Computed values

Q: What does r2SCAN+SOC give for LiTiPb2O6 (I4/m)?
A: The calculated band gap is 0.00 eV.

Q: What does PBEsol+DMFT give for VAu$_{4}$ (C2/m)?
A: The max. long-lived d moment (PM state) is 2.624 Bohr magnetons and the maximum equal-time d-shell moment is 3.000 Bohr magnetons.

Q: What does AM05 give for TaNb2MoCo8 (P3m1)?
A: The electronic density of states near the Fermi level (within about 0.4 eV) is 1.558 states/eV per atom, the spin polarisation near the Fermi level is -12.13 % and the max. atomic spin moment m$_{s}$ is 1.121 Bohr magnetons.

Q: What does DFT-r2SCAN give for In3Ga3N3PAs2 (P1) (at 4.5 GPa)?
A: The longest N bond length in the first coordination shell is 2.352 angstrom and the ΔV/V$_{0}$ is -4.451 %.

Task: estimate the DFT-PBEsol result for corundum-type In$_{2}$O$_{3}$.
Answer: frequency of the lowest Γ-point optical mode (negative values denote imaginary frequencies) 122.5 cm⁻¹

Task: estimate the PBEsol+D3 result for BaSi$_{7}$P$_{10}$ (P1) ((001)-plane biaxial strain: +1.6%, cell clamped out of plane).
Answer: calculated smallest valence-to-conduction band gap at the same k-point 0.805 eV

Q: What does PET-OMat-S (machine-learned potential) give for VMo$_{2}$Si$_{3}$C$_{6}$ (P3m1) (remark: without LO-TO splitting)?
A: The highest phonon wavenumber at q = 0 (without LO–TO splitting) is 768 cm⁻¹.

Q: What does DFT-r2SCAN give for Ni2AuZn (P4/mmm) (at 2.5 GPa)?
A: The V/N is 12.7 Å^3/atom.

Task: estimate the DD-PBE0 result for CsRbK$_{2}$Sr$_{4}$Bi$_{4}$ (I4mm).
Answer: calculated smallest valence-to-conduction band gap at the same k-point 1.307 eV and median optical excitation energy 3.493 eV

Q: What does DFT-PBEsol give for LaIrGaSi (Cmcm)?
A: The bulk modulus B$_{0}$ is 114 GPa.

Task: estimate the DFT-r2SCAN result for Fe$_{2}$In (P$\bar{3}$m1) (with the lattice vectors of Fe$_{2}$Al).
Answer: bulk modulus B$_{0}$ 283 GPa

Task: estimate the TPSS result for PtIn$_{4}$ (Im$\bar{3}$m).
Answer: calculated band gap 0.00 eV

Task: estimate the PBEsol+SOC result for Pr$_{2}$Zr$_{2}$O$_{5}$S$_{2}$ (I4/mmm).
Answer: max. atomic spin moment m$_{s}$ 1.853 Bohr magnetons and maximum absolute site-resolved orbital moment m$_{orb}$ 1.658 Bohr magnetons

Q: What does r2SCAN50 give for K$_{4}$NiPdSe$_{4}$ (C2/m) (with the lattice vectors of K$_{4}$NiPdTe$_{4}$)?
A: The calculated smallest valence-to-conduction band gap at the same k-point is 4.117 eV.

Q: What does LAK give for Ti$_{2}$SnS$_{3}$Se$_{3}$ (P3m1)?
A: The electronic density of states near the Fermi level (within about 0.2 eV) is 0.115 states/eV per atom.

Q: What does r2SCAN+SOC give for CsCl-type CoSi (remark: doubtful: the average over energy may be far from the value at the Fermi level itself, and can even change the other way)?
A: The electronic density of states near the Fermi level (within about 0.2 eV) is 0.536 states/eV per atom.

Q: What does DD-RSH-CAM give for Sc2BiSbTe6 (Cm)?
A: The calculated band gap is 1.02 eV.

Q: What does TASK give for SiSe$_{2}$ (P$\bar{3}$m1) ((0001)-plane biaxial strain: +0.75%)?
A: The m$_{e}$* is 0.35 m_e.

Task: estimate the BEEF-vdW result for Sr$_{4}$In$_{2}$Zn$_{6}$Sn$_{3}$Ge$_{5}$ (Fmm2) (remark: doubtful).
Answer: electronic density of states near the Fermi level (within about 0.4 eV) 0.217 states/eV per atom

Q: What does DFT-PBEsol give for Cu$_{4}$SnSb (P4mm)?
A: The mass per unit volume is 8.790 g/cm3, the mean nearest-neighbour distance is 2.566 angstrom, the length of lattice vector a is 3.896 angstrom, the lattice constant c is 6.157 angstrom and the d$_{avg}$ (Cu site to first-shell neighbours) is 2.662 angstrom.

Task: estimate the r2SCAN+rVV10 result for La$_{2}$NiVO$_{6}$ (R$\bar{3}$) (remark: not the ground state).
Answer: max. atomic spin moment m$_{s}$ 1.647 Bohr magnetons

Q: What does DFT-HSE06 give for Zr$_{2}$OsCo (R$\bar{3}$m) ((110)-plane biaxial strain: -1.5%) (remark: not the ground state)?
A: The calculated band gap is 0.00 eV.

Task: estimate the DFT-PBEsol result for LaCoGa$_{6}$ (P4/mmm).
Answer: frequency of the lowest Γ-point optical mode (negative values denote imaginary frequencies) 70.20 cm⁻¹

Q: What does vdW-DF3-opt2 give for Ag$_{3}$Bi$_{2}$ (C2/m) (with the lattice vectors of Ag$_{3}$In$_{2}$)?
A: The electronic density of states near the Fermi level (within about 0.2 eV) is 0.398 states/eV per atom.

Task: estimate the DFT-PBEsol result for Cs$_{2}$RbHg$_{12}$As$_{9}$ (Cmmm).
Answer: mass per unit volume 9.093 g/cm3, mean nearest-neighbour distance 2.902 angstrom, length of lattice vector a 6.749 angstrom, lattice parameter b 20.39 angstrom, lattice constant c 9.112 angstrom and average nearest-neighbor distance at the 9-coordinate Hg site 3.113 angstrom

Q: What does evGW0@r2SCAN give for α-cristobalite GeO2 (P41212) (-2.4% uniaxial strain along [110], other dimensions held)?
A: The calculated band gap is 6.69 eV.
Measurements on unstrained GeO2 (rutile, P42/mnm) find a band gap of 4.6 eV (single crystal, spectroscopic ellipsometry).

Task: estimate the PET-OMat-S (machine-learned potential) result for CrCo2 (Cm) (at 12 GPa).
Answer: V/N 10.2 Å^3/atom

Q: What does SCAN+rVV10 give for CoNi$_{2}$Si$_{4}$ (R$\bar{3}$m)?
A: The electronic density of states near the Fermi level (within about 0.2 eV) is 0.361 states/eV per atom.

Task: estimate the HLE17 result for CsRbK$_{2}$Pt$_{2}$Te$_{4}$ (C2).
Answer: calculated band gap 1.20 eV

Task: estimate the OFR2 result for K2PdSe2 (Cmc21) (remark: doubtful).
Answer: directionally averaged hole effective mass (harmonic mean) 1.568 m_e

Task: estimate the mTASK result for ScCsSe2O8 (P-3m1) (on the lattice of ScTlSe2O8).
Answer: m$_{e}$* 1.14 m_e

Q: What does r2SCAN+rVV10 give for Nb$_{5}$Se$_{2}$ (I4/mmm) (with the lattice vectors of Nb$_{5}$Te$_{2}$)?
A: The calculated band gap is 0.00 eV.